Calculated properties

HSE06 hybrid DFT predicts that CoIrNi2Si6W2 (Fmm2) has a ΔEf of -0.16 eV atom⁻¹. vdW-DF2 gives C2SiV3 (P6_3/mmc) a ΔEf of -0.41 eV atom⁻¹. SOGGA gives SnTi3 (I4/mmm) (remark: doubtful) an intraband plasma energy for polarisation parallel to the c axis of 3.026 eV and a (ρλ)_c of 13.49 10⁻¹⁶ Ω m². HSE06 hybrid DFT gives Ba2KO5Sb (Immm) (fixed KBa2BiO5 cell) a calculated band-gap energy of 3.74 eV. TM gives Ag2MgSe4Si (I-42m) (-3% [001] uniaxial strain) a cell volume per atom of 24.6 Å³/atom. r2SCAN meta-GGA gives Cd4MgSSe4 (R3m) an average electron effective mass of 0.13 m_0. HISS gives 3R-copper indium oxide (-1.5% [11-20] uniaxial strain) a cell volume per atom of 13.4 Å³/atom. When unstrained CuInO2 (R-3m) is measured, the volume is 13.60 Å³/atom (diffraction). PET-MAD-S 1.6 (machine-learned potential) gives magnesium nitride (P6_3/mmc) ((0001) in-plane biaxial strain of +1%) a cell volume per atom of 12.6 Å³/atom. HSE06+D3(BJ) gives copper(III) fluoride (C2/m) a calculated band-gap energy of 3.65 eV. TPSS predicts that AlHf4N4 (I4/m) has a density of states within about 0.2 eV of the Fermi energy of 0.432 states/eV per atom. rVV10 predicts that Mg2ZrRh4Ge (P4/mmm) has a density of states within about 0.2 eV of the Fermi energy of 0.288 states/eV per atom. r2SCAN meta-GGA gives AgBiMg (C2/m) a D_calc of 7.559 g/cc, a mean NN distance of 2.901 Å, a lattice constant a of 8.800 Å, a b-axis lattice constant of 4.938 Å, a lattice constant c of 7.767 Å and a conventional-cell β of 117.3 deg. DFT (PBEsol) predicts that rock-salt ZrN (Fm-3m) (-1.2% uniaxial strain along [001]) has a cell volume per atom of 11.7 Å³/atom. As measured, unstrained ZrN (Fm-3m) has a volume of 11.99 Å³/atom (diffraction). r2SCAN meta-GGA gives AgLaSSe (R-3m) a ΔEf of -1.58 eV atom⁻¹. DFT (PBEsol) gives CdSnSr (P6_3mc) a lowest Γ-point phonon frequency excluding acoustic modes (imaginary reported as negative) of 71.78 cm⁻¹. HSE06 hybrid DFT gives GaIr3V2 (P4/mmm) a density of states within about 0.2 eV of the Fermi energy of 0.593 states/eV per atom. r2SCAN meta-GGA gives AgAl2Ru3Ti2 (I-4m2) a resistivity ρ at 300 K of 27.0 micro-ohm cm. r2SCAN meta-GGA gives CsClF2 (R-3m) (remark: doubtful) a directionally averaged hole effective mass (harmonic mean) of 4.335 m_0. DFT (PBEsol) gives CsInO4RbSc (P2/m) a directionally averaged hole effective mass (harmonic mean) of 1.117 m_0, a Voigt–Reuss–Hill shear modulus of 49.96 GPa, a Hill-averaged Young's modulus of 128.0 GPa, a Poisson's ratio νH in the Hill approximation of 0.281 and an aggregate compressional wave velocity VP of 5.281 km s⁻¹. PET-OMat-S (machine-learned potential) predicts that Al5CuNi4 (P4/mmm) has a ΔEf of -0.57 eV atom⁻¹. DFT (PBEsol) predicts that magnesium scandium selenide (I-42m) (fixed MgAl2Se4 cell) has a calculated band-gap energy of 1.78 eV. Measurements on MgSc2Se4 (Fd-3m) find an optical gap of 2.3 eV (a weak edge, below a stronger one near 2.8 eV, at 295 K, from a Tauc plot of absorption, on a powder). GFN1-xTB (tight binding) predicts that Ga6P2As3Sb (P-4m2) (+3% biaxial strain in the (001) plane, other dimensions held) has a lowest Γ-point phonon frequency excluding acoustic modes (imaginary reported as negative) of 37.77 cm⁻¹. HSE06+BSE gives lithium hexafluorotantalate (C2/m) (fixed LiVF6 cell) a lowest direct exciton binding energy of 3.664 eV, a lowest optically allowed excitonic transition energy of 6.089 eV and an index of refraction at 589 nm (excitons included) of 1.565. r²SCAN+D3(BJ) predicts that lithium hexafluorotitanate (P-31m) has a lowest Γ-point phonon frequency excluding acoustic modes (imaginary reported as negative) of 184.4 cm⁻¹, a relative permittivity εr (electronic contribution, averaged over directions) of 2.476, an orientationally averaged refractive index in the long-wavelength limit of 1.574 and a ne − no of 0.013.